Ga6NP5 in C222, -1.2% biaxial strain in the (001) plane by DFT (PBE) => volume 18.8 Å³/atom
FeC2N2S2 in C2/m by DFT-LDA (remark: doubtful) => volume 13.3 Å³/atom [observed: volume 16.92 Å³/atom (10 K, diffraction)]
Cd4ZnS3Se2 in R3m, +0.8% biaxial strain parallel to (0001) by Stillinger-Weber (force field) => volume 25.1 Å³/atom
TiSi2O6 in C222 by PET-OMat-S+D3(BJ) (machine-learned potential) => volume 15.8 Å³/atom